Simulation summary

We ran r2SCAN on Cl6CuZr (C2) and found that its largest atomic moment is 0.58 μB, its magnetisation is 0.00 T and its lead of parallel spins over the best other order is -1 meV per magnetic atom.

We ran r2SCAN on CeNiPd8 (P4/m) and found that its largest atomic moment is 1.12 μB, its magnetisation is 0.09 T and its size of the spin polarisation at Fermi level is 47 %.

When Sc3Co2CuC3 (Cccm) is calculated with r2SCAN, the largest atomic moment is 1.28 μB, the magnetisation is 0.00 T, the size of the spin polarisation at Fermi level is 0.0 % and the lead of parallel spins over the best other order is -95 meV per magnetic atom.

We ran r2SCAN on AgCrSe2 (Fd-3m) and found that its largest atomic moment is 3.06 μB and its magnetisation is 0.44 T. In experiments on AgCrSe2 (hexagonal delafossite-type, polar R3m), the saturation moment per atom is 0.7 μB (single crystal, in a saturating field, pulsed-field magnetization). In experiments on AgCrSe2 (layered R3m, ordered Ag), the ordered moment is 2.58 μB (for Cr, 1.5 K, neutron powder diffraction).